Calculated properties

r2SCAN meta-GGA run on YScN₂ (P4/nmm), 2 + 2 superlattice finished: V/N = 13.2 Å³/atom
r2SCAN meta-GGA run on NaCuZrS₃ (Cmcm) finished: a-axis length = 3.704 Å, b-axis lattice constant = 12.92 Å, unit-cell parameter c = 9.778 Å, D_calc = 3.888 g/cm3, mean distance to the closest neighbouring atom = 2.434 Å, mean nearest-neighbour (NN) distance of sodium for a coordination number of 6 = 2.989 Å; vs lab value: a = 3.688, b = 12.838, c = 9.726 Å (single crystal, single-crystal X-ray diffraction, on the paper's own axes)
r2SCAN meta-GGA run on W2Pd4CdAu (R-3m), 1 + 1 superlattice finished: V/N = 15.9 Å³/atom
HSE06 hybrid DFT run on Pt₃PdCoNiSi₃Ge₃ (P1), 2 + 2 superlattice finished: formation energy = -0.46 eV atom⁻¹
HSE06 hybrid DFT run on KBrF (I4/mmm) finished: V/N = 24.6 Å³/atom
HSE06 hybrid DFT run on Sc4Hf2TlIn (P4/mmm), 1 + 1 superlattice finished: formation energy = -0.22 eV atom⁻¹
HSE06 hybrid DFT run on zinc metasilicate (R3c) finished: strong optical absorption onset E_onset at 10 μm⁻¹ = 7.273 eV, reflectance at 589 nm = 8.599 %, n at 589 nm = 1.830, imaginary part of the refractive index at 589 nm = 0.000, n at 193 nm = 2.087, imaginary part of the refractive index at 193 nm = 0.016; vs lab value: ZnSiO3 (amorphous): refractive index = 1.65 (at 589 nm)
optB88-vdW run on CoAgPtNiAl₄ (Pmm2), 2 + 2 superlattice (remark: doubtful: it includes the strain energy of another functional's geometry) finished: formation energy = -0.56 eV atom⁻¹
HISS run on Ti₂AgAu (Pmm2), 1 + 1 superlattice (remark: doubtful) finished: V/N = 17.2 Å³/atom
r2SCAN meta-GGA run on HgGeBiSb (I2₁2₁2₁), 1 + 1 superlattice finished: D_calc = 7.547 g/cm3, mean distance to the closest neighbouring atom = 2.735 Å, a-axis length = 6.412 Å, b-axis lattice constant = 6.556 Å, unit-cell parameter c = 12.64 Å, mean nearest-neighbour (NN) distance of antimony for a coordination number of 4 = 2.745 Å
rev-vdW-DF2 run on HfBiTe, 2D slab, two layers, turned 180°, Te over Bi (remark: doubtful) finished: work function = 4.77 eV
LAK run on ZrTa₂N (P4/nmm) finished: V/N = 16.0 Å³/atom
WC run on HfFeIrGa (F-43m) finished: theoretical bandgap = 0.00 eV
HSE06 hybrid DFT run on PtAg₃ (Pm-3m) (remark: doubtful) finished: mean density of states in a window of roughly ±0.4 eV centred on E_F = 0.214 states/eV per atom
DFT (PBEsol) run on MnCrB₄ (P6/mmm), 2 + 2 superlattice finished: V/N = 7.4 Å³/atom
SevenNet-l3i5 (machine-learned potential) run on cubic columbium carbide finished: V/N = 11.4 Å³/atom; vs lab value: volume = 11.16 Å³/atom (diffraction)